Computed values

Ti4N [Cmmm] / r²SCAN / average DOS within approximately ±0.4 eV of the Fermi level: 0.749 states/eV per atom
monoclinic Ga$_{2}$Pt$_{2}$SrY [C2/m, monoclinic], Vac$_{Pt}^{×}$, cell size N$_{atoms}$ = 24 / HSE12s / average DOS within approximately ±0.4 eV of the Fermi level: 0.531 states/eV per atom
monoclinic BaO$_{5}$Se$_{2}$ [C2/c, monoclinic] / HSE06+D3 / volume per atom: 16.7 Å3/atom
Pd4AuSn [C2/m] / HSE / theoretical bandgap: 0.00 eV
tetragonal GeHfO$_{4}$ (100) [I4$_{1}$/amd, tetragonal], 10.0 Å thick / r²SCAN / surface energy γ: 1.03 J m-2
hexagonal BiLaPt (11-20) [P6$_{3}$mc, hexagonal], 4.7 Å thick / GGA-PBEsol / surface energy γ: 0.86 J m-2
orthorhombic NiPd$_{3}$Zn$_{2}$ (010) [Cmmm, orthorhombic], 19.0 Å thick / HSE (remark: doubtful) / electron work function: 4.41 eV
CeN [Fm-3m] / optPBE-vdW / volume per atom: 16.3 Å3/atom; vs observed: volume = 15.73 Å³/atom (diffraction)
tetragonal Co$_{3}$Mn (100) [I4/mmm, tetragonal], 3.5 Å thick / GGA-PBEsol / average DOS within approximately ±0.2 eV of the Fermi level: 1.215 states/eV per atom / spin polarisation near the Fermi level: -63.51 % / largest single-site spin moment (m$_{max}$): 3.773 Bohr magnetons
rhombohedral Cl$_{6}$Li$_{2}$RbY [R-3, rhombohedral], Cl$_{i}^{×}$, cell size N$_{atoms}$ = 40 / GGA-PBEsol / theoretical max. energy gap near E$_{F}$: 3.938 eV / theoretical HOMO-LUMO gap: 0.784 eV
In3PAs2 [I-4m2] / GGA-PBEsol / single-crystal elastic constant C44: 37.73 GPa / VRH Poisson's ratio: 0.296 / calculated Vickers hardness (empirical relation): 4.280 GPa / isotropic aggregate V$_{P}$: 4.272 km/s / polycrystalline transverse sound velocity: 2.299 km/s / elastic-constant Debye temperature T$_{D}$: 254.4 K
monoclinic Fe$_{2}$O$_{7}$P$_{2}$ (010) [C2/m, monoclinic], 8.0 Å thick / r²SCAN (remark: doubtful: the cells may differ in a second way, such as a distortion that only some of them made, so their differences needn't come from the stated change) / E$_{vac}$ − E$_{VBM}$: 4.26 eV
Pt3AgZn2 [P4/mmm], neutral Ag-on-Pt antisite (next to 4 Pt and 8 Zn), 24-atom cell / r²SCAN / avg. 1NN radial relaxation around the defect (+ outward, − inward): 0.037 angstrom / largest displacement magnitude among host-lattice atoms: 0.055 angstrom
IrInO4 [P2/c], (001) surface, 5.3 Å film / HISS+SOC (remark: doubtful) / theoretical bandgap: 2.19 eV
Sr2Rh4CuSb3 [P-4m2], neutral Sr vacancy, 30-atom cell, from the pure elements / GGA-PBEsol (remark: doubtful: it relaxed to a cell whose proportions differ from the given one's by over 8%) / E$_{f}$: 3.53 eV
rhombohedral GaO$_{2}$Pd (11-20) [R-3m, rhombohedral], 8.8 Å thick / vdW-DF3-opt2 / electron work function: 4.97 eV
ReAgF6 [R-3], neutral Ag interstitial, 32-atom cell, from the pure elements / GGA-PBEsol (remark: doubtful) / E$_{f}$: 1.39 eV
Sc5Bi4Se, (001) film, about 15 Å thick (on the ordered crystal's own axes) / HSE / average DOS within approximately ±0.2 eV of the Fermi level: 0.190 states/eV per atom
Mg3Cd5Se8 [Pm], As substituting for Se (site 6 of 6), 1 in 16 / r²SCAN / total magnetization of the cell: 0.998 Bohr magnetons / largest single-site spin moment (m$_{max}$): 0.310 Bohr magnetons
monoclinic BBrCl$_{4}$La$_{4}$ [C2/m, monoclinic] / GGA-PBEsol / average DOS within approximately ±0.2 eV of the Fermi level: 0.466 states/eV per atom / G$_{H}$: 10.15 GPa / Young's modulus (Voigt–Reuss–Hill average): 26.11 GPa / VRH Poisson's ratio: 0.286 / isotropic aggregate V$_{P}$: 2.780 km/s / polycrystalline transverse sound velocity: 1.521 km/s
Pb2Sn2SSe3 [P4mm], (110) surface, 14.9 Å film / r²SCAN / EA: 3.62 eV
orthorhombic Cu$_{2}$InPd$_{3}$ [Cmmm, orthorhombic] / OFR2 (remark: doubtful: it includes the strain energy of another functional's geometry) / E$_{form}$: -0.31 eV atom⁻¹
monoclinic Rh$_{3}$Sn$_{4}$ [C2/m, monoclinic] / SevenNet-l3i5 (machine-learned potential) / E$_{form}$: -0.49 eV atom⁻¹
tetragonal AgBiCu$_{2}$F$_{8}$ [I-4, tetragonal], Ag$_{Cu}^{×}$ (site 2 of 2), cell size N$_{atoms}$ = 24 / GGA-PBEsol / total magnetization of the cell: 2.005 Bohr magnetons / largest single-site spin moment (m$_{max}$): 0.660 Bohr magnetons